| formula | space group | measured | functional | shear elastic modulus [GPa] | Young's modulus E [GPa] | Poisson coefficient | crystal density [g cm⁻³] | hydrostatic bulk modulus [GPa] | Ranganathan–Ostoja-Starzewski anisotropy index |
|---|---|---|---|---|---|---|---|---|---|
| triclinic LiCd₄Ge₅O₁₄(OH) | P-1, no. 2 | - | r2SCAN | 35.8 | 94.7 | 0.32 | 5.32 | 86.6 | 0.61 |
| tetragonal W₃B₂ | P4/mbm, no. 127 | - | r2SCAN | 195 | 493 | 0.27 | 16.6 | 350 | 0.12 |
| CaMoSbO6 | C2/c | - | r2SCAN+U | 45.2 | 119 | 0.31 | 4.90 | 90.8 | 1.2 |
| triclinic C₈H₂₁NO₄S | P-1, no. 2 | - | r2SCAN+rVV10 | 5.9 | 15.2 | 0.28 | 1.36 | 10.5 | 3.1 |
| orthorhombic FeOCl | Pmmn, no. 59 | density = 3.606 g/cm³ (single crystal, X-ray density), bulk modulus = 45 GPa (FeOCl type, 6 K, XRD equation of state) | r2SCAN+U+rVV10 | 28.5 | 70.2 | 0.23 | 3.62 | 30.5 | 3.8 |
| tetragonal AgIn₃As₂Se₂ | P-4m2, no. 115 | - | r2SCAN+rVV10 | 18.5 | 50.0 | 0.35 | 5.66 | 56.0 | 0.64 |
| orthorhombic Cs₂S₂ | Immm, no. 71 | density = 3.83 g/cm³ | r2SCAN+rVV10 | 2.6 | 7.4 | 0.42 | 3.30 | 13.9 | 6.7 |
| rhombohedral Y₂IrTe | R-3m, no. 166 | - | r2SCAN+rVV10 | 36.7 | 95.2 | 0.30 | 7.89 | 78.0 | 1.1 |
| Cs6U5O12(AsO4)4 | P-1 | - | r2SCAN | 16.8 | 43.6 | 0.30 | 5.56 | 29.8 | 4.2 |
| cubic SrLaAgGe | F-43m, no. 216 | - | r2SCAN | 26.2 | 67.0 | 0.28 | 6.11 | 50.5 | 0.02 |
| Sc3PdAu2 | P4/mmm | - | r2SCAN | 38.0 | 103 | 0.35 | 9.31 | 118 | 0.26 |
| triclinic C₂₄H₂₆Br₂Si₂ | P-1, no. 2 | - | r2SCAN+rVV10 | 4.3 | 11.2 | 0.31 | 1.48 | 8.7 | 3.4 |
| hexagonal La₃IrPt₂Zn₃ | P-62m, no. 189 | - | r2SCAN | 28.7 | 77.9 | 0.36 | 10.2 | 89.0 | 0.38 |
| cubic TiIr₂Zn | Fm-3m, no. 225 | - | r2SCAN | 119 | 308 | 0.29 | 14.7 | 250 | 0.33 |
| monoclinic LiNbO₃ | C2/c, no. 15 | LiNbO3 (R3c): shear modulus = 68 GPa, Young's modulus = 170 GPa, Poisson's ratio = 0.25, density = 4.64 g/cm³ (298 K), bulk modulus = 112 GPa | r2SCAN | 20.7 | 57.1 | 0.38 | 4.09 | 69.6 | 40 |
| cubic CsPo₂O₆ | Fd-3m, no. 227 | - | r2SCAN | 58.2 | 144 | 0.23 | 6.58 | 89.7 | 0.06 |